DFT results

GFN1-xTB (tight binding) run on B5N3As2 [R3m] finished: elastic stiffness c33 = 606.1 GPa, elastic stiffness c44 = 151.6 GPa
r2SCAN run on TaC, (110) film, about 8 Å thick, with Nb for the outermost Ta finished: D(E) averaged from about 0.2 eV below to about 0.2 eV above E_F = 0.454 states/eV per atom
PBEsol run on Nb2CP [P63/mmc] finished: a = 3.263 Å, lattice parameter c = 11.54 Å; vs observed: a = 3.28, c = 11.5 Å (powder)
PBE run on Cd5HgSe2Te4 [P3m1], point defect Bi(Se) (site 2 of 2), substitution level 1/6 (remark: doubtful: the moment doesn't fit the electron count, so bands are partly filled on this k-mesh) finished: total spin moment m_s of the cell = 0.562 μB, largest local magnetic moment (spin contribution) = 0.130 μB
WC run on ordered HfTe1.5S1.5, neutral point defect V(Hf) (site 1 of 2) in a sheet, 32 atoms per supercell finished: D(E) averaged from about 0.4 eV below to about 0.4 eV above E_F = 0.170 states/eV per atom
LAK run on RbCl [R-3m], point defect Se(Cl), 1-in-16 doping, with +1% equibiaxial strain parallel to (111) (remark: doubtful: it includes the strain energy of another functional's geometry) finished: energy of substitution = 3.68 eV
PBE run on ordered TiCl1.5Br1.5, point defect Ru(Ti) in a sheet, substitution level 1/8 finished: energy of substitution = 3.53 eV
PBE run on SnSb2Te4, P substituting for Te (6-fold site) in a sheet, 6.25% P (remark: doubtful) finished: work function Φ = 4.99 eV
PBE run on ZnSiN2 [R3m] finished: bulk modulus = 168 GPa
optB88-vdW run on ordered In0.5Ga0.5As (11-20) surface [P3m1], film thickness 8.4 Å (remark: doubtful: it includes the strain energy of another functional's geometry) finished: E_surf = 0.54 J/m^2
GW (G0W0@PBE) run on K2Te [Fm-3m] finished: calculated E_gap = 3.56 eV
LDA run on Ga3Se2S [Cm], freestanding sheet, 2L (remark: doubtful) finished: conduction band minimum below the vacuum level = 4.45 eV
vdW-DF-C09 run on WMoS2Te2 [Cm], sheet, 1 layer (remark: doubtful) finished: CBM effective mass = 0.96 mₑ
PBE run on ZnO, (10-10) film, about 11 Å thick, with Ni for the outermost Zn finished: net magnetization = 0.25 μ_B/atom
PBEsol run on Sc2TiSiO7 (010) surface [Cm], film thickness 13.0 Å finished: conduction band minimum below the vacuum level = 2.46 eV
PBE+D3(BJ) run on CaZn3F8 [Pm-3m] (remark: doubtful: it includes the strain energy of another functional's geometry) finished: mixing enthalpy with respect to Fm-3m CaF2 and Fm-3m ZnF2 = 26.50 meV atom⁻¹